{"formula": "NiCo₃Si₄", "sg": "R3", "case": "-1% biaxial strain parallel to (112̄0)", "xc": "DFT (PBEsol)", "lattice constant c [angstrom]": 7.573, "ρ [g/cm^3]": 6.854, "average nearest-neighbor distance [angstrom]": 2.299, "min. Co–1NN distance [angstrom]": 2.279, "longest Co–neighbour distance in the first coordination sphere [angstrom]": 2.754, "out-of-plane strain normal to (112̄0) [%]": 0.805}
{"formula": "Ru₂BiTiO₆", "sg": "R3", "case": "+1% biaxial strain parallel to (112̄0)", "xc": "DFT (PBEsol)", "lattice constant c [angstrom]": 15.29, "ρ [g/cm^3]": 7.965, "average nearest-neighbor distance [angstrom]": 2.004, "min. Bi–1NN distance [angstrom]": 2.198, "longest Bi–neighbour distance in the first coordination sphere [angstrom]": 2.248, "out-of-plane strain normal to (112̄0) [%]": -1.659}
{"formula": "ferroelectric LiNbO3", "sg": "R3c", "case": "+1.6% biaxial strain in the (10-10) plane", "xc": "DFT (PBEsol)", "lattice constant c [angstrom]": 14.04, "ρ [g/cm^3]": 4.572, "average nearest-neighbor distance [angstrom]": 1.918, "min. O–1NN distance [angstrom]": 1.873, "longest O–neighbour distance in the first coordination sphere [angstrom]": 2.284, "out-of-plane strain normal to (101̄0) [%]": -0.989, "experiment": "unstrained LiNbO3 (hexagonal, R3c): a = 5.15, c = 13.86 Å (single crystal); unstrained LiNbO3 (trigonal, R3c): density = 4.64 g/cm³ (X-ray density)"}
{"formula": "PbSrCl₄", "sg": "R3̄m", "case": "+3% strain applied along the [112̄0] axis", "xc": "DFT (PBE)", "lattice constant c [angstrom]": 24.05, "ρ [g/cm^3]": 4.103, "average nearest-neighbor distance [angstrom]": 3.023, "min. Cl–1NN distance [angstrom]": 3.019, "longest Cl–neighbour distance in the first coordination sphere [angstrom]": 3.101, "⟨ε_⊥⟩ [%]": -1.069}
{"formula": "MoZrN₂", "sg": "R3̄m", "case": "+3% strain applied along the [11̄00] axis", "xc": "DFT (PBE)", "lattice constant c [angstrom]": 14.88, "ρ [g/cm^3]": 7.993, "average nearest-neighbor distance [angstrom]": 2.227, "min. Zr–1NN distance [angstrom]": 2.237, "longest Zr–neighbour distance in the first coordination sphere [angstrom]": 2.265, "⟨ε_⊥⟩ [%]": -1.122}
{"formula": "rhombohedral tungsten disulfide", "case": "-2% biaxial strain parallel to (101̄0)", "xc": "PBE+D3(BJ)", "lattice constant c [angstrom]": 17.76, "ρ [g/cm^3]": 8.172, "average nearest-neighbor distance [angstrom]": 2.395, "min. W–1NN distance [angstrom]": 2.394, "longest W–neighbour distance in the first coordination sphere [angstrom]": 2.412, "out-of-plane strain normal to (101̄0) [%]": 0.586, "experiment": "unstrained WS2 (3R, R3m): a = 3.16, c = 18.45 Å, density = 7.73 g/cm³"}
{"formula": "Hf2ZrTiO8", "sg": "I-42m", "case": "-1.6% uniaxial strain along [100]", "xc": "DFT (PBE)", "lattice constant c [angstrom]": 10.58, "ρ [g/cm^3]": 7.752, "average nearest-neighbor distance [angstrom]": 1.976, "min. Hf–1NN distance [angstrom]": 2.039, "longest Hf–neighbour distance in the first coordination sphere [angstrom]": 2.052, "⟨ε_⊥⟩ [%]": 0.770}
{"formula": "CrTiC₂", "sg": "R3̄m", "case": "+0.75% biaxial strain parallel to (112̄0)", "xc": "DFT (PBEsol)", "lattice constant c [angstrom]": 14.54, "ρ [g/cm^3]": 5.694, "average nearest-neighbor distance [angstrom]": 2.060, "min. C–1NN distance [angstrom]": 2.041, "longest C–neighbour distance in the first coordination sphere [angstrom]": 2.128, "out-of-plane strain normal to (112̄0) [%]": -0.449}
{"formula": "AgLi₄Cl₅", "sg": "R3̄m", "case": "+2% strain applied along the [112̄0] axis", "xc": "DFT (PBE)", "lattice constant c [angstrom]": 45.85, "ρ [g/cm^3]": 2.841, "average nearest-neighbor distance [angstrom]": 2.587, "min. Li–1NN distance [angstrom]": 2.559, "longest Li–neighbour distance in the first coordination sphere [angstrom]": 2.619, "⟨ε_⊥⟩ [%]": -0.515}
{"formula": "ordered In₀.₁₂₅Al₀.₈₇₅N", "sg": "P3m1", "case": "-1% biaxial strain parallel to (101̄0)", "xc": "DFT (PBEsol)", "lattice constant c [angstrom]": 20.24, "ρ [g/cm^3]": 3.959, "average nearest-neighbor distance [angstrom]": 1.895, "min. In–1NN distance [angstrom]": 2.044, "longest In–neighbour distance in the first coordination sphere [angstrom]": 2.177, "out-of-plane strain normal to (101̄0) [%]": 0.688}
{"formula": "Pt₂Ti₂SiGe", "sg": "P4̄m2", "case": "-3.6% strain applied along the [100] axis", "xc": "DFT (PBEsol)", "lattice constant c [angstrom]": 6.016, "ρ [g/cm^3]": 9.698, "average nearest-neighbor distance [angstrom]": 2.516, "min. Pt–1NN distance [angstrom]": 2.497, "longest Pt–neighbour distance in the first coordination sphere [angstrom]": 2.576, "⟨ε_⊥⟩ [%]": 1.251}
{"formula": "IrO₂ (iridium oxide)", "sg": "P4₂/mnm", "case": "-1.6% strain applied along the [100] axis", "xc": "DFT (PBE)", "lattice constant c [angstrom]": 3.193, "ρ [g/cm^3]": 11.36, "average nearest-neighbor distance [angstrom]": 1.979, "min. O–1NN distance [angstrom]": 1.979, "longest O–neighbour distance in the first coordination sphere [angstrom]": 2.013, "⟨ε_⊥⟩ [%]": 0.663, "experiment": "unstrained IrO2 (P42/mnm): density = 11.7 g/cm³; unstrained IrO2 (rutile, P42/mnm): a = 4.49, c = 3.14 Å"}
{"formula": "MgKAs", "sg": "P4/nmm", "case": "-3% biaxial strain parallel to (100)", "xc": "DFT (PBE)", "lattice constant c [angstrom]": 7.632, "ρ [g/cm^3]": 2.927, "average nearest-neighbor distance [angstrom]": 2.919, "min. K–1NN distance [angstrom]": 3.398, "longest K–neighbour distance in the first coordination sphere [angstrom]": 3.594, "out-of-plane strain normal to (100) [%]": 1.197, "experiment": "unstrained MgKAs (P4/nmm): a = 4.546, c = 7.716 Å"}
{"formula": "Mg2AgSn2", "sg": "I41/amd", "case": "+1.5% biaxial strain in the (100) plane", "xc": "DFT (PBEsol)", "lattice constant c [angstrom]": 21.27, "ρ [g/cm^3]": 5.585, "average nearest-neighbor distance [angstrom]": 2.817, "min. Ag–1NN distance [angstrom]": 2.769, "longest Ag–neighbour distance in the first coordination sphere [angstrom]": 2.881, "out-of-plane strain normal to (100) [%]": -1.444}
{"formula": "ZrTi2N3", "sg": "P-3m1", "case": "+1.5% biaxial strain in the (10-10) plane", "xc": "DFT (PBEsol)", "lattice constant c [angstrom]": 7.603, "ρ [g/cm^3]": 6.126, "average nearest-neighbor distance [angstrom]": 2.145, "min. N–1NN distance [angstrom]": 2.124, "longest N–neighbour distance in the first coordination sphere [angstrom]": 2.261, "out-of-plane strain normal to (101̄0) [%]": -0.999}
{"formula": "In4PAs3", "sg": "R3m", "case": "+1.2% uniaxial strain along [11-20]", "xc": "DFT (r2SCAN)", "lattice constant c [angstrom]": 41.88, "ρ [g/cm^3]": 5.311, "average nearest-neighbor distance [angstrom]": 2.611, "min. P–1NN distance [angstrom]": 2.563, "longest P–neighbour distance in the first coordination sphere [angstrom]": 2.609, "⟨ε_⊥⟩ [%]": -0.328}
{"formula": "Al₂CoIr", "sg": "P4/mmm", "case": "+1.6% strain applied along the [100] axis", "xc": "DFT (PBEsol)", "lattice constant c [angstrom]": 5.766, "ρ [g/cm^3]": 10.18, "average nearest-neighbor distance [angstrom]": 2.505, "min. Al–1NN distance [angstrom]": 2.480, "longest Al–neighbour distance in the first coordination sphere [angstrom]": 3.059, "⟨ε_⊥⟩ [%]": -0.451}
{"formula": "IrCo4", "sg": "I4/mmm", "xc": "DFT (PBEsol)", "remark": "doubtful", "lattice constant c [angstrom]": 17.05}
{"formula": "ordered W₀.₅Mo₀.₅O₃", "sg": "P4mm", "case": "-1% biaxial strain parallel to (001)", "xc": "DFT (r2SCAN)", "remark": "doubtful", "lattice constant c [angstrom]": 4.062, "average nearest-neighbor distance [angstrom]": 1.802, "min. Mo–1NN distance [angstrom]": 1.704, "out-of-plane strain normal to (001) [%]": 1.216}
{"formula": "ordered Hg₀.₂Zn₀.₈S", "sg": "R3m", "case": "-0.5% strain applied along the [11̄00] axis", "xc": "DFT (PBEsol)", "lattice constant c [angstrom]": 47.71, "ρ [g/cm^3]": 5.083, "average nearest-neighbor distance [angstrom]": 2.335, "min. Zn–1NN distance [angstrom]": 2.304, "longest Zn–neighbour distance in the first coordination sphere [angstrom]": 2.343, "⟨ε_⊥⟩ [%]": 0.154}
{"formula": "Zr₆Ba₂BCl₁₇", "sg": "I4/m", "case": "-2.4% biaxial strain parallel to (110)", "xc": "DFT (PBEsol)", "lattice constant c [angstrom]": 9.610, "ρ [g/cm^3]": 3.832, "average nearest-neighbor distance [angstrom]": 2.515, "min. Zr–1NN distance [angstrom]": 2.277, "longest Zr–neighbour distance in the first coordination sphere [angstrom]": 2.645, "out-of-plane strain normal to (110) [%]": 1.220, "experiment": "unstrained Zr6Ba2BCl17 (I4/m): a = 11.473, c = 9.881 Å (diffraction)"}
{"formula": "famatinite Ga₀.₇₅Al₀.₂₅As", "case": "+1.5% biaxial strain parallel to (100)", "xc": "DFT (r2SCAN)", "lattice constant c [angstrom]": 11.51, "ρ [g/cm^3]": 4.803, "average nearest-neighbor distance [angstrom]": 2.468, "min. As–1NN distance [angstrom]": 2.467, "longest As–neighbour distance in the first coordination sphere [angstrom]": 2.470, "out-of-plane strain normal to (100) [%]": -1.338}
{"formula": "Sn₃La₅", "sg": "P6₃/mcm", "case": "+1% biaxial strain parallel to (101̄0)", "xc": "DFT (PBEsol)", "lattice constant c [angstrom]": 6.879, "ρ [g/cm^3]": 6.567, "average nearest-neighbor distance [angstrom]": 3.265, "min. Sn–1NN distance [angstrom]": 3.218, "longest Sn–neighbour distance in the first coordination sphere [angstrom]": 4.030, "out-of-plane strain normal to (101̄0) [%]": -0.757}
{"formula": "MgZn3O4", "sg": "R3m", "case": "-1% biaxial strain in the (10-10) plane", "xc": "DFT (PBE)", "lattice constant c [angstrom]": 31.63, "ρ [g/cm^3]": 4.834, "average nearest-neighbor distance [angstrom]": 1.990, "min. Mg–1NN distance [angstrom]": 1.980, "longest Mg–neighbour distance in the first coordination sphere [angstrom]": 1.984, "out-of-plane strain normal to (101̄0) [%]": 1.021}